Calculated properties

In experiments on YBO3 (Cmcm), the volume is 10.89 Å³/atom (diffraction). monoclinic yttrium borate was studied in r²SCAN, where its volume equals 10.9 Å³ per atom.

Within r2SCAN+rVV10, HgGeMoBr6 (P-1) is found to have a volume of 29.8 Å³ per atom.

Within r²SCAN, AgZnAlO3 (P1) is found to have a volume of 11.3 Å³ per atom.

Within r²SCAN, CaGd4Y11Ru4I20 (P1) is found to have a volume of 35.2 Å³ per atom.

Na3Sn (Fm-3m) was studied in r²SCAN, where its volume equals 27.6 Å³ per atom.

In the lab, Rh2P (Fm-3m) shows a volume of 13.90 Å³/atom (diffraction). antifluorite dirhodium phosphide was studied in GGA-PBEsol, where its volume equals 13.7 Å³ per atom.

Ti4Si (R-3m) was studied in r²SCAN, where its volume equals 16.2 Å³ per atom.

CuMgFeO4 (Imma) was studied in r2SCAN+U, where its volume equals 10.5 Å³ per atom.

Within r2SCAN+U, Cu20Fe2O13 (C2) is found to have a volume of 13.3 Å³ per atom.

Within r²SCAN, Ba6Y2Al4O15 (C2) is found to have a volume of 15.7 Å³ per atom.

Within r2SCAN+rVV10, ScMoSbO6 (Pc) is found to have a volume of 11.5 Å³ per atom.

Within r2SCAN+rVV10, VTeF (R-3m) is found to have a volume of 18.8 Å³ per atom.

Within r2SCAN+rVV10, Ag2TiSnO6 (Cmmm) is found to have a volume of 12.3 Å³ per atom.

In experiments on La2Si2O7 (P-1), the volume is 13.17 Å³/atom (diffraction). La2Si2O7 (lanthanum disilicate) (C2/c) was studied in HSE06, where its volume equals 12.9 Å³ per atom.

GaSbO4 (P-421m) was studied in r²SCAN, where its volume equals 10.8 Å³ per atom.

Within r²SCAN, Ni2Cu3 (P4132) is found to have a volume of 11.3 Å³ per atom.

CrAl3 (I4/mmm) was studied in r²SCAN, where its volume equals 14.7 Å³ per atom.

Within r²SCAN, Zr2MnCoSi2 (P2_1/m) is found to have a volume of 15.5 Å³ per atom.

Cd2Ga3P3Se2 (Pca21) was studied in r2SCAN+rVV10, where its volume equals 22.9 Å³ per atom.

FeRuAl2 (Fm-3m) was studied in r²SCAN, where its volume equals 12.9 Å³ per atom.

Within r²SCAN, Fe3Co3Ir2 (Amm2) is found to have a volume of 12.5 Å³ per atom.

BaMn2OSe2 (P4/mmm) was studied in r²SCAN, where its volume equals 20.9 Å³ per atom.

Ag2TaSbO6 (C2/c) was studied in SCAN, where its volume equals 14.2 Å³ per atom.

Measurements on BaHf(BO3)2 (R3c) find a volume of 13.00 Å³/atom (295 K, diffraction). Within PBE0, BaHf(BO3)2 (R-3c) is found to have a volume of 13.1 Å³ per atom.